Pt3Au2Cu in P-3m1, -0.5% uniaxial strain along [1-100] | DFT (r2SCAN) | lattice parameter a: 2.778 Å | c: 13.80 Å | crystallographic density D_x: 18.72 g/cm3 | mean distance to the closest neighbouring atom: 2.696 Å | smallest first-neighbour distance of copper: 2.615 Å | maximum first-shell Cu–neighbour separation r_max: 2.792 Å
B₂NP in No. 156 | DFT (PBEsol) | lowest zone-center optical phonon frequency (negative if imaginary): 266.3 cm-1
TiPtAl in No. 194 | DFT (r2SCAN) | crystallographic density D_x: 9.796 g/cm3 | mean distance to the closest neighbouring atom: 2.603 Å | lattice parameter a: 4.407 Å | c: 5.440 Å | average distance from the Pt site to its 11 nearest neighbors: 2.762 Å; vs measured: a = 4.393, c = 5.484 Å (single crystal, single-crystal X-ray diffraction)
Ba₂CaO₃ in No. 71 | DFT (r2SCAN) | average volume per atom: 18.7 Å^3/atom
RuCoNiAl₃ in No. 99, +2% biaxial strain in the (001) plane | r²SCAN+rVV10 | average volume per atom: 12.4 Å^3/atom
Ti4Se5 in I4/m | AM05 | computed bandgap energy: 0.00 eV
K₂SrCdBiSb in No. 24 | SevenNet-l3i5 (machine-learned potential) (remark: without LO-TO splitting) | top zone-centre optical mode: 135 cm-1
CsAgAlF₆ in No. 5 | SevenNet-l3i5 (machine-learned potential) (remark: doubtful; without LO-TO splitting) | top zone-centre optical mode: 507 cm-1
Ge₃Si in No. 51, -3% biaxial strain in the (010) plane | DFT (PBEsol) (remark: without LO-TO splitting) | top zone-centre optical mode: 410 cm-1
InAu₂AsS₄ in No. 1, at 6 GPa | DFT (PBEsol) (remark: doubtful) | static ε_r: 23.3
GeGa₂O₄ in No. 40, -2% biaxial strain in the (010) plane | DFT (r2SCAN) | E_strained − E_unstrained: 5.434 meV per atom | avg. in-plane stress (+ = tension): -2.975 GPa
Au₂HgSiS₄ in No. 121 | PET-OMat-S (machine-learned potential) (remark: without LO-TO splitting) | top zone-centre optical mode: 454 cm-1
Al3PAs2 in I-4m2, -1% biaxial strain in the (001) plane | GFN1-xTB (tight binding) | average volume per atom: 21.3 Å^3/atom
ErSF in No. 129 | HSE12s (remark: not the ground state) | magnetization M: 1.00 μ_B/atom
Pt5InP in P4/mmm | hybrid DFT (HSE06) (remark: doubtful: it includes the strain energy of another functional's geometry) | formation energy per atom: -0.64 eV atom⁻¹
ScPtPdZn in No. 119 | DFT (PBEsol) | average volume per atom: 15.3 Å^3/atom
Zn₆Te₅O in No. 6 | SevenNet-0 (machine-learned potential) | lowest zone-center optical phonon frequency (negative if imaginary): -149.3 cm-1
Fe₂Pd₄CuPt in No. 65 | DFT (r2SCAN) | magnetization M: 1.01 μ_B/atom
LiNO₃ in No. 155 | SevenNet-0 (machine-learned potential) | average volume per atom: 10.6 Å^3/atom
D019 Fe3Sn in P63/mmc, +1% uniaxial strain along [1-100], other dimensions held | DFT (PBEsol) (remark: without LO-TO splitting) | top zone-centre optical mode: 267 cm-1
TiIr₃O₈ in No. 148 | hybrid DFT (HSE06) (remark: doubtful: it includes the strain energy of another functional's geometry) | formation energy per atom: -1.19 eV atom⁻¹
TiTa₃Nb₂C₆ in No. 156 | MACE-MPA-0 (machine-learned potential) | elastic stiffness constant C44: 228.9 GPa | Poisson's ratio (Hill): 0.252 | polycrystalline longitudinal sound velocity: 7.580 km/s | transverse acoustic velocity v_T in polycrystalline form: 4.364 km/s | Debye temperature derived from elastic moduli: 646.8 K
Ag₂Sn in No. 15 | DFT (PBEsol) | crystallographic density D_x: 9.705 g/cm3 | mean distance to the closest neighbouring atom: 2.911 Å | lattice parameter a: 8.879 Å | unit cell dimension b: 5.078 Å | c: 6.089 Å | β angle of the conventional unit cell: 123.5 degrees
Pb₂Ge₃C in No. 8 | hybrid DFT (HSE06) | electronic DOS in a window of about ±0.2 eV centered on the Fermi energy: 0.081 states/eV per atom